Within hybrid DFT (HSE06), BaIn$_4$Se$_7$ (Pmn2$_1$, no. 31) is found to have a calculated E$_g$ of 2.12 eV.

Within hybrid DFT (HSE06), Ca4DyO5 (I4/m) (remark: 4f levels left out) is found to have a calculated E$_g$ of 0.00 eV.

Within r2SCANh, GeWO$_4$ (P2$_1$3, no. 198) is found to have a calculated E$_g$ of 4.74 eV.

Within DFT (r2SCAN), ReB2-type RuB2 (P63/mmc) is found to have a calculated E$_g$ of 0.00 eV. Measurements on RuB2 (Pmmn) find a band gap of 0 eV (a metal, no gap).

Within hybrid DFT (HSE06), Zn2Be3Si5N10 (Pc) is found to have a calculated E$_g$ of 5.37 eV.

Within DD-r2SCANH, magnesium sulphide (MgS) (P6$_3$mc, no. 186) is found to have a calculated E$_g$ of 5.69 eV.

Within DFT (r2SCAN), SrLaC$_4$ (C2/m, no. 12) is found to have a calculated E$_g$ of 0.00 eV.

phenakite-type Be$_2$GeO$_4$ was studied in hybrid DFT (HSE06), where its calculated E$_g$ equals 6.15 eV.

NaLuF4 (P-3) was studied in DFT (r2SCAN), where its calculated E$_g$ equals 7.55 eV.

grumiplucite (Bi$_2$HgS$_4$) (C2/m, no. 12) was studied in r2SCAN+D4, where its calculated E$_g$ equals 1.38 eV. Experiment gives it a band gap of 1.41 eV (powder, diffuse reflectance).

MoSeS (P63mc) was studied in HSE06+D3, where its calculated E$_g$ equals 1.10 eV. When MoSeS (P3m1) is measured, the optical gap is 1.68 eV (film, 1 layer, photoluminescence).

γ-GeTe (Pnma) was studied in hybrid DFT (HSE06), where its calculated E$_g$ equals 0.53 eV. In the lab, GeTe (R3m) shows an optical gap of 0.8 eV (crystalline, approximate absorption edge, probably Burstein-shifted above the true gap).

Within hybrid DFT (HSE06), manganese aluminum germanide (MnAlGe) (Imm2, no. 44) is found to have a calculated E$_g$ of 0.00 eV. Measurements on MnAlGe (P4/nmm) find a band gap of 0 eV (metallic, no gap).

Within hybrid DFT (HSE06), Sm$_7$Ir$_3$O$_{18}$ (P$\bar{1}$, no. 2) (remark: 4f levels left out) is found to have a calculated E$_g$ of 0.25 eV.

HfMoTe$_2$S$_2$ (P3m1, no. 156) was studied in hybrid DFT (HSE06), where its calculated E$_g$ equals 0.32 eV.

Cu2MgO4 (I41/amd) (no spin) was studied in r2SCAN+U, where its calculated E$_g$ equals 1.01 eV.

Within DD-r2SCANH with spin-orbit coupling, Na$_3$BiSe$_3$ (P2$_1$3, no. 198) is found to have a calculated E$_g$ of 2.31 eV.

NF3 (Pa-3) was studied in hybrid DFT (HSE06), where its calculated E$_g$ equals 8.96 eV.

Within hybrid DFT (HSE06), Ag$_2$PdO$_3$ (R32, no. 155) is found to have a calculated E$_g$ of 1.32 eV.

ternary skutterudite Ge$_3$Ir$_2$Se$_3$ was studied in DFT (r2SCAN), where its calculated E$_g$ equals 0.99 eV.

Within r2SCAN+rVV10, chlorine monofluoride (ClF) (I4mm, no. 107) is found to have a calculated E$_g$ of 2.47 eV.

Rb$_2$AgVSe$_4$ (Fddd, no. 70) was studied in hybrid DFT (HSE06), where its calculated E$_g$ equals 1.97 eV.

TaW5ReS22 (P1) was studied in HSE06+D3, where its calculated E$_g$ equals 1.93 eV.

Within DD-RSH-CAM, CaMg$_3$Ti$_4$O$_{12}$ (R3, no. 146) is found to have a calculated E$_g$ of 6.69 eV.

Au$_3$Sn$_2$Si$_3$P$_6$ (I$\bar{4}$3m, no. 217) was studied in hybrid DFT (HSE06), where its calculated E$_g$ equals 0.32 eV.

Within hybrid DFT (HSE06), perovskite gadolinium scandate is found to have a calculated E$_g$ of 6.19 eV.

SrBi$_2$Te$_4$ (R$\bar{3}$m, no. 166) was studied in HSE06+D3, where its calculated E$_g$ equals 1.24 eV.

Sr3WO6 (P21/c) was studied in hybrid DFT (HSE06), where its calculated E$_g$ equals 4.55 eV.

GaAlTeSe (P63mc) was studied in r2SCAN+D4, where its calculated E$_g$ equals 1.39 eV.

CsTlZnSiTe$_4$ (Fdd2, no. 43) was studied in hybrid DFT (HSE06), where its calculated E$_g$ equals 1.98 eV.

Within r2SCAN+rVV10, BeAlAsSe (Pmn2$_1$, no. 31) is found to have a calculated E$_g$ of 1.74 eV.

SbICl2 (P21/m) was studied in HSE06+D3, where its calculated E$_g$ equals 3.45 eV.